Calculated properties

DFT-r2SCAN predicts that tetragonal SrMn2SiP (P4/mmm) has a mean atomic volume of 19.3 A^3/atom. r²SCAN+U gives monoclinic K2SnF6 (C2/m) (no spin) a mean atomic volume of 19.4 A^3/atom. DFT-PBE predicts that orthorhombic HgNiMnO4 (Imma) has a mean atomic volume of 11.8 A^3/atom. DFT-r2SCAN gives m-Li2ZrO3 a mean atomic volume of 10.1 A^3/atom. DFT-r2SCAN gives hexagonal NaCu4Se4 (P63/mmc) a mean atomic volume of 19.6 A^3/atom. DFT-r2SCAN predicts that tetragonal TlNbOBr4 (P4) has a mean atomic volume of 30.0 A^3/atom. DFT-r2SCAN predicts that orthorhombic WMoRu2 (Pmm2) has a mean atomic volume of 14.7 A^3/atom. DFT-r2SCAN predicts that orthorhombic CsH4F5 (Fdd2) has a mean atomic volume of 13.7 A^3/atom. r²SCAN+rVV10 predicts that tetragonal CsNa4Br5 (I4mm) has a mean atomic volume of 31.0 A^3/atom. HSE06+D3 predicts that Hg5As2 (I213) has a mean atomic volume of 29.7 A^3/atom. r²SCAN+rVV10 gives tetragonal KH4BO4 (I-4) a mean atomic volume of 9.9 A^3/atom. Experiment gives CdAl2Se4 (I-4) a volume of 25.20 Å³/atom (diffraction). HSEsol predicts that orthorhombic CdAl2Se4 (Amm2) has a mean atomic volume of 25.5 A^3/atom.